Simulation summary

crystal, symmetry, system, theory, remark, atomic volume [Å3/atom], measured
orthorhombic AgC2N3 (silver(I) dicyanamide), Pnma, -2.4% equibiaxial strain in (100), PBEsol, -, 15, unstrained AgC2N3 (Pnma): volume 14.53 Å³/atom (diffraction)
Ga5NPAs3, P1, P1 order with 40% unlike pairs, PBEsol, doubtful: it relaxed to a cell whose proportions differ from the given one's by over 8%, 19, -
tetragonal Br6 Cs1 Pb2 Rb1, P4/mmm, -, HSE06, -, 42, -
rhombohedral B4 C1 Cl6 O1, R3m, pressurized to 4 GPa, rVV10, -, 18, "B4 C1 Cl6 O1 (R3m) at ambient pressure: volume 22.69 Å³/atom (292 K, diffraction)"
tetragonal In1 Ir1 Rh6, P4/mmm, -, PET-OMAD-S (machine-learned potential), -, 14, -
tetragonal Au1 Ni9 Pb2, P4/mmm, -, SevenNet-l3i5 (machine-learned potential), -, 13, -
tetragonal Be2 Hg2 Mg1 Se5, I-4m2, -, r2SCAN, -, 23, -
trigonal Co8 Mo1 Ti2 W1, P3m1, pressurized to 6 GPa, MACE-MPA-0 (machine-learned potential), -, 12, -
orthorhombic Ba1 Pd2 Zn5, Immm, -, PET-OMat-S (machine-learned potential), -, 20, -
tetragonal Hf6 P2 Ti1 Zr1, P4/mmm, -, PBEsol, -, 22, -
VCo3, P63/mmc, -3% biaxial strain in the (0001) plane, PBEsol, -, 10, unstrained VCo3 (P6/mmm): volume 11.21 Å³/atom (diffraction)
orthorhombic Ag2 Ba2 O2 Se1, Immm, -, OFR2, -, 21, -
orthorhombic Au4 Co1 Cu3, Pmmm, -, HSE06, doubtful: the cell isn't fully relaxed, 15, -
monoclinic S3 Se3 Sn2 Zr1, Cm, -, rev-vdW-DF2, -, 25, -
cubic La3 Ru1 Sn1, Pm-3m, pressurized to 4 GPa, r2SCAN, -, 30, -
rhombohedral Au1 Cu2 Ga1 Mg4, R-3m, -, r2SCAN+SOC, -, 16, -
monoclinic Mo1 Ta1, C2/m, -, PBEsol, -, 16, -
rhombohedral Cd1 Pb3 Se2 Te2, R3m, -, GFN1-xTB (tight binding), -, 28, -
hexagonal Ce1 Fe2 Zn3, P6/mmm, -, LDA, -, 14, -
K2TiBr4I2, C2/m, at 1.5 GPa, HSE06, -, 32, -
cubic F6 Hf1 V1, Fm-3m, -, PET-OMat-S (machine-learned potential), -, 17, volume 16.25 Å³/atom (diffraction)
triclinic B1 C2 Sc2 W2, P1, +1.6% equibiaxial strain in (001), PBEsol, -, 13, -
monoclinic C8H10P2, P21/c, pressurized to 1 GPa, r2SCAN+D3(BJ), -, 10, -
orthorhombic Ge3 Se2 Sn2 Te3, Imm2, -, PBEsol, -, 26, -